First-principles data

DFT-r2SCAN run on Pb2SSe [I41/amd] finished: computed smallest direct gap = 0.658 eV [expt.: PbS0.5Se0.5 (alloy, Fm-3m): band gap = 0.33 eV (300 K)]
DFT-HSE06 run on Ti5Rh3 [P4/mmm], Ta substituting for Ti (site 1 of 3), 1 in 20 finished: ΔE_sub = 1.24 eV
HSE06+D3 run on monoclinic HfPt3S8 [C2/m] finished: computed band gap = 1.66 eV
DFT-PBEsol run on karrooite (magnesium dititanate) [Cmcm], gallium at the magnesium position (Ga_Mg), 1 out of 6 (remark: doubtful: the moment doesn't fit the electron count, so bands are partly filled on this k-mesh) finished: computed widest band gap in the vicinity of the Fermi level = 2.896 eV, computed E_LUMO − E_HOMO = 0.000 eV [expt.: undoped MgTi2O5 (Cmcm): band gap = 3.6 eV (298 K)]
DD-r2SCANH run on cubic perovskite strontium metasilicate, molybdenum at the strontium position (Mo_Sr), 1 out of 7 (remark: doubtful) finished: computed widest band gap in the vicinity of the Fermi level = 3.490 eV
HSE12+SOC run on triclinic HgPF6Br [P1], 2D form, N = 2 layers (remark: doubtful) finished: conduction band minimum below the vacuum level = 9.79 eV
DFT-PBEsol run on monoclinic LiSeAsS [Cm], silicon at the arsenic position (Si_As), 1 out of 8 (remark: doubtful: the cell's symmetry or starting geometry may have kept it from a lower structure) finished: avg. dopant–NN distance = 2.109 Å
DFT-r2SCAN run on LuHCl, carbon at the hydrogen position (C_H) in a sheet, 1 out of 8 finished: cell spin magnetic moment = 1 Bohr magnetons, maximum local spin moment = 0.193 Bohr magnetons
DFT-PBEsol run on hexagonal Sc2AlN [P6_3/mmc], indium at the aluminum position (In_Al), 1 out of 8 finished: ΔE_sub = -0.30 eV
HSE03 run on rhombohedral GeCr2VSe6 [R3] finished: maximum local spin moment = 3.132 Bohr magnetons
optPBE-vdW run on TaW2MoS8 [P1], neutral S-on-W antisite (site 1 of 2), 24-atom cell finished: density of states within about 0.4 eV of the Fermi energy = 0.180 states/eV per atom
HISS+SOC run on trigonal Ga2Al2P3As(11-20) [P3m1], 9.7 Å slab finished: computed band gap = 2.53 eV
MACE-MPA-0 (machine-learned potential) run on tetragonal PtGaSi [P4/nmm] (remark: without LO-TO splitting) finished: highest optical phonon frequency at Γ = 299 cm-1
OFR2 run on trigonal Hg2ZnSe3 [P3m1], neutral mercury vacancy (V_Hg) (site 1 of 2), 24 atoms/cell (remark: doubtful: the moment doesn't fit the electron count, so bands are partly filled on this k-mesh) finished: cell spin magnetic moment = 0.750 Bohr magnetons, maximum local spin moment = 0.088 Bohr magnetons
r2SCAN+rVV10 run on tetragonal Pd6NiCu [P4/mmm], iridium at the nickel position (Ir_Ni), 1 out of 4 (remark: doubtful: it includes the strain energy of another functional's geometry) finished: ΔE_sub = 0.36 eV
DFT-r2SCAN run on Ni3Cu4 [C2/m] finished: atomic volume = 11.2 Å^3/atom
DFT-HSE06 run on CaPbO3 [Pnma], (001) surface, 8.5 Å film finished: nearest-neighbor distance averaged over all atoms = 2.154 Å, film thickness t from the outermost nuclear positions = 7.365 Å, smallest interatomic separation = 2.026 Å
DFT-r2SCAN run on rhombohedral In4Al3As4Sb3 [R3m], neutral aluminum vacancy (V_Al) (next to 1 As and 3 Sb), 42 atoms/cell (remark: doubtful) finished: cell spin magnetic moment = 0.134 Bohr magnetons, maximum local spin moment = 0.196 Bohr magnetons
DFT (LDA) run on trigonal TiHf2S6 [P-31m], 2D form, N = 2 layers finished: ionisation energy = 6.35 eV
MS-PBEl run on monoclinic Pt2S2SeTe [Cm], neutral sulfur vacancy (V_S) (site 2 of 4), vs. pure elements, 36 atoms/cell (remark: doubtful: it includes the strain energy of another functional's geometry) finished: defect formation enthalpy ΔHf = 1.26 eV
DFT-r2SCAN run on tetragonal ZrTi5C6 [P4/mmm], neutral carbon vacancy (V_C) (site 3 of 4), 48 atoms/cell finished: density of states within about 0.4 eV of the Fermi energy = 0.167 states/eV per atom
SCAN+rVV10 run on monoclinic MnN4H8Cl2 (bis(hydrazine)manganese(II) chloride) [C2/m], carbon at the nitrogen position (C_N), 1 out of 12 finished: cell spin magnetic moment = 14 Bohr magnetons, maximum local spin moment = 4.529 Bohr magnetons
SevenNet-l3i5 (machine-learned potential) run on D022 niobium trialuminide, platinum at the niobium position (Pt_Nb), 1 out of 9 finished: ΔE_sub = 0.11 eV
SevenNet-0 (machine-learned potential) run on cubic Fe3ZnC [Pm-3m], neutral carbon vacancy (V_C), vs. pure elements, 35 atoms/cell finished: defect formation enthalpy ΔHf = -0.35 eV